Simulation summary

Crystal; Space group; System; experimental value; Method; Remark; Result
wurtzite aluminum nitride; -; at the lattice parameters of GaN; unstrained AlN (wurtzite, P63mc): band gap = 6.2 eV (300 K, direct); PBEsol; -; theoretical lowest direct bandgap 3.488 eV
In₃AlO₆; Cm; -; -; PBE+D3; doubtful; directionally averaged hole effective mass (harmonic mean) 1.941 m_0
HfZr₂NbO₈; P4̄m2; +1.5% (110) biaxial strain; -; PBEsol; -; volume per atom 11 Å^3/atom
RhNi₂; P3̄m1; -; -; PBEsol; -; "calculated density 10.42 g/cm3; mean nearest-neighbour distance 2.488 Å; lattice parameter along the a axis 2.571 Å; unit cell dimension c 6.132 Å; mean bond length between the Ni site and its 12 nearest neighbours 2.539 Å"
W4Se5Te3; P3m1; on the lattice of Pt4Se5Te3; -; LDA; -; theoretical band gap Eg 0.0 eV
zinc blende ZnS; F4̄3m; -; volume = 19.78 Å³/atom (diffraction); LDA; -; volume per atom 19 Å^3/atom
CsCrAs₂O₇; P1̄; -; CsCrAs2O7 (P21/c): volume = 15.05 Å³/atom (293 K, diffraction); PBE+U; -; volume per atom 16 Å^3/atom
alpha-CsPbI3; Pm-3m; -; -; revPBE; -; "Voigt-Reuss-Hill Poisson ratio ν_VRH 0.293; longitudinal wave velocity of the polycrystalline aggregate 2.183 km s⁻¹; vt (polycrystal) 1.181 km s⁻¹; elastic Debye temperature θD 102.9 K"
In₂GaP₃; I4̄m2; -; -; PBE; -; "calculated density 4.432 g/cm3; mean nearest-neighbour distance 2.493 Å; lattice parameter along the a axis 4.100 Å; unit cell dimension c 17.49 Å; mean bond length between the P site and its 4 nearest neighbours 2.517 Å"
Hf₃NbO₈; P4̄m2; -; -; r2SCAN; doubtful: it includes the strain energy of another functional's geometry; formation energy from the elements -3.4 eV/atom
InGa₄AlAs₆; P3m1; -; -; PET-MAD-S 1.6 (machine-learned potential); without LO-TO splitting; highest phonon wavenumber at q = 0 (without LO–TO splitting) 373 1/cm
LuInGa₂O₆; P3̄m1; -3% (0001) biaxial strain; -; PBE+D3; -; "strain energy per atom 19.28 meV atom⁻¹; average in-plane normal stress (+ tensile, − compressive) -9.067 GPa"